Calculated properties

At the r2SCAN meta-GGA level, thio-LISICON Li$_4$GeS$_4$ shows a lattice constant a of 14.066 Å, a lattice constant b of 7.741 Å and a lattice constant c of 6.178 Å. Measurements on Li4GeS4 (Pnma) find a = 14.034, b = 7.755, c = 6.15 Å (diffraction, on the paper's own axes).
According to r2SCAN meta-GGA, tetragonal In$_5$RhCe in P4/mmm, #123 has a lattice constant a of 4.683 Å and a lattice constant c of 7.552 Å. Measurements on In5RhCe (P4/mmm) find a = 4.652, c = 7.542 Å (x-ray diffraction).
At the r2SCAN0 level, alpha-InCuSe$_2$ shows a lattice constant a of 5.794 Å and a lattice constant c of 11.648 Å. Experimentally, it has a = 5.78, c = 11.62 Å.
According to PBE+D3, tetragonal BaO$_2$ in I4/mmm, #139 has a lattice constant a of 3.808 Å and a lattice constant c of 6.847 Å. When it is measured, a = 3.807, c = 6.83 Å.
According to rev-vdW-DF2, orthorhombic SiP has a lattice constant a of 3.528 Å, a lattice constant b of 20.588 Å and a lattice constant c of 13.571 Å. When it is measured, a = 3.526, b = 20.563, c = 13.666 Å (293 K, diffraction, on the paper's own axes).
According to DFT-LDA, tetragonal Ga$_3$Rh in P4$_2$/mnm, #136 has a lattice constant a of 6.402 Å and a lattice constant c of 6.490 Å. Experiment gives it a = 6.481, c = 6.527 Å (powder XRD).
According to DFT-LDA, spinel Sn$_3$N$_4$ in Fd-3m, #227 has a lattice constant a of 8.972 Å. Experimentally, it has a = 9.037 Å (γ, spinel).
At the r2SCAN+rVV10 level, cubic Laves phase Ir$_2$Ho shows a lattice constant a of 7.481 Å. Measurements on it find a = 7.49 Å (diffraction).
At the SCAN level, Tl2Hg3Te4 in C2/c shows a lattice constant a of 12.944 Å, a lattice constant b of 7.341 Å, a lattice constant c of 14.231 Å and a cell angle β of 118.02 degrees.
According to vdW-DF3-opt2, CdCl2-type NiCl$_2$ in R-3m, #166 has a lattice constant a of 3.448 Å and a lattice constant c of 16.809 Å. Measurements on it find a = 3.465, c = 17.304 Å (single crystal, single-crystal X-ray diffraction).
At the revPBE+D3 level, calomel (HgCl) shows a lattice constant a of 4.474 Å and a lattice constant c of 11.024 Å. In experiments on HgCl (I4/mmm), a = 4.46, c = 10.91 Å (HgCl type).
At the LAK level, hexagonal MnCsBr$_3$ in P6$_3$/mmc, #194 shows a lattice constant a of 7.666 Å and a lattice constant c of 6.563 Å. In the lab, MnCsBr3 (P63/mmc) shows a = 7.618, c = 6.519 Å (powder X-ray diffraction).
According to PBE0, 1T-VSe2 in P-3m1 has a lattice constant a of 3.433 Å and a lattice constant c of 6.998 Å. In experiments on it, a = 3.361, c = 6.101 Å (X-ray diffraction).
According to DFT (PBE), Cu3Mg(OH)6Cl2 in P-3m1 has a lattice constant a of 6.325 Å and a lattice constant c of 5.840 Å. When it is measured, a = 6.273, c = 5.747 Å (293 K, diffraction).
At the optB88-vdW level, romarchite (SnO) shows a lattice constant a of 3.857 Å and a lattice constant c of 4.931 Å. As measured, it has a = 3.81, c = 4.82 Å (B10 type).
According to DFT-LDA, monoclinic InCl$_3$ in C2/m, #12 has a lattice constant a of 6.333 Å, a lattice constant b of 10.947 Å, a lattice constant c of 6.105 Å and a cell angle β of 109.68 degrees. Experimentally, it has a = 6.415, b = 11.09, c = 6.292 Å (229.99 K, X-ray diffraction, on the paper's own axes).
At the rev-vdW-DF2 level, PrB6 in Pm-3m shows a lattice constant a of 4.134 Å. Experiment gives it a = 4.13 Å (cubic, X-ray diffraction).
According to DFT (PBE), orthorhombic Tl$_2$SeO$_4$ in Pnma, #62 (remark: it relaxed far from the starting structure) has a lattice constant a of 8.367 Å, a lattice constant b of 6.487 Å and a lattice constant c of 11.071 Å. In experiments on it, a = 7.927, b = 6.086, c = 10.934 Å (291 K, diffraction, on the paper's own axes).
At the SCAN level, Heusler LiPd2Ge in Fm-3m shows a lattice constant a of 5.989 Å. As measured, it has a = 6.008 Å (Heusler L21, 300 K, powder XRD).
At the r2SCAN0 level, chalcopyrite GaCuTe$_2$ in I-42d, #122 shows a lattice constant a of 6.033 Å and a lattice constant c of 11.947 Å. In experiments on GaCuTe2 (I-42d), a = 6.023, c = 11.94 Å.
According to r2SCAN meta-GGA, α-ThSi2-type LaSi$_2$ has a lattice constant a of 4.394 Å and a lattice constant c of 13.626 Å. Experimentally, LaSi2 (I41/amd) has a = 4.322, c = 13.86 Å (α-ThSi2 type).
According to r2SCAN-L, chalcopyrite CdGeP$_2$ has a lattice constant a of 5.778 Å and a lattice constant c of 10.828 Å. Experiment gives CdGeP2 (I-42d) a = 5.738, c = 10.765 Å (diffraction).
At the r2SCAN+D4 level, hexagonal Sn$_3$Y$_5$ in P6$_3$/mcm, #193 shows a lattice constant a of 8.936 Å and a lattice constant c of 6.569 Å. Measurements on it find a = 8.902, c = 6.536 Å (precipitate in Ti alloy).
According to PBE0, monoclinic CuF$_2$ in P2$_1$/c, #14 has a lattice constant a of 3.366 Å, a lattice constant b of 4.568 Å, a lattice constant c of 5.334 Å and a cell angle β of 120.44 degrees. In experiments on it, a = 3.294, b = 4.568, c = 5.358 Å (4.2 K, neutron powder diffraction, on the paper's own axes).
According to r2SCAN meta-GGA, fluorite-type LuH$_2$ in Fm-3m, #225 has a lattice constant a of 5.004 Å. Experimentally, it has a = 5.033 Å (fluorite type).
At the PBE+D3 level, orthorhombic AgTe in Pnma, #62 shows a lattice constant a of 19.960 Å, a lattice constant b of 8.830 Å and a lattice constant c of 4.486 Å. In the lab, it shows a = 20.1, b = 8.882, c = 4.614 Å (diffraction, on the paper's own axes).
According to optB88-vdW, Bi2O2Se in I4/mmm has a lattice constant a of 3.922 Å and a lattice constant c of 12.368 Å. In experiments on Bi2O2Se (I4/mmm), a = 3.88, c = 12.16 Å (tetragonal layered).
According to r2SCAN meta-GGA, cubic PtYSb in F-43m, #216 has a lattice constant a of 6.584 Å. As measured, PtYSb (F-43m) has a = 6.516 Å (diffraction).
According to revPBE+D3, C14 Mn$_2$Sc in P6$_3$/mmc, #194 has a lattice constant a of 4.820 Å and a lattice constant c of 8.036 Å. Experimentally, Mn2Sc (P63/mmc) has a = 5.03, c = 8.19 Å (MgZn2 type (C14)).
According to r2SCANh, zincospiroffite (Zn$_2$Te$_3$O$_8$) has a lattice constant a of 12.667 Å, a lattice constant b of 5.180 Å, a lattice constant c of 11.813 Å and a cell angle β of 99.59 degrees. As measured, it has a = 12.681, b = 5.2, c = 11.786 Å (single crystal, single-crystal X-ray diffraction, on the paper's own axes).
According to DFT (PBEsol), orthorhombic Ta$_3$N$_5$ in Cmcm, #63 has a lattice constant a of 3.879 Å, a lattice constant b of 10.221 Å and a lattice constant c of 10.242 Å. When Ta3N5 (Cmcm) is measured, a = 3.886, b = 10.212, c = 10.262 Å (diffraction, on the paper's own axes).
According to vdW-DF3-opt2, LBO (LiB$_3$O$_5$) has a lattice constant a of 8.355 Å, a lattice constant b of 7.357 Å and a lattice constant c of 5.216 Å. When LiB3O5 (Pna21) is measured, a = 8.46, b = 7.381, c = 5.17 Å (248 K, diffraction, on the paper's own axes).